Calculations on YIr2Zn3 (space group P6/mmm) with DFT (PBEsol) yield a bulk modulus B_0 of 152 GPa.
Calculations on N3Cl (space group Cmc21) with DFT (r2SCAN) yield a CBM effective mass of 1.81 m₀.
With hybrid DFT (HSE06), we obtain for Ca8Pd (space group Fm-3m) (remark: without LO-TO splitting) a top zone-centre optical mode of 196 cm^-1.
Calculations on ScOs2 (space group Fd-3m) with DFT (r2SCAN) yield a volume per atom of 17 Å3/atom.
With hybrid DFT (HSE06), we obtain for AuAlO2 (space group Pna21) a volume per atom of 14 Å3/atom.
With DFT (PBEsol), we obtain for Sc2Pt8P (space group P4/mmm) (at p = 1.5 GPa) a mean density of states in a window of roughly ±0.4 eV centred on E_F of 0.380 states/eV per atom.
Calculations on ordered Ga0.75Al0.125In0.125As0.875Sb0.125 (space group Cm) (ε_[001] = -1%, uniaxial) with DFT (PBEsol) (remark: doubtful: the gap is so narrow that the bands may be inverted) yield a hole effective mass (harmonic mean over directions) of 0.080 m₀.
Calculations on Hf3RhNi2Al3 (space group P-62m) with r2SCAN-L yield a volume per atom of 16 Å3/atom.
With evGW@r2SCAN, we obtain for HfGa2F8 (space group C2/m) a computed bandgap energy of 8.3 eV.
With DFT (r2SCAN), we obtain for NiNb2O6 (space group P42/mnm) a formation energy from the elements of -2.6 eV atom⁻¹.
Calculations on AgHg2InS4 (space group Pmn21) with DFT (PBEsol) yield a computed bandgap energy of 0.0 eV.
Calculations on C6Cl2N2S4 (space group P21/c) with r2SCAN+D3(BJ)-ATM yield a volume per atom of 17 Å3/atom. Measurements on it find a volume of 16.90 Å³/atom (293 K, diffraction).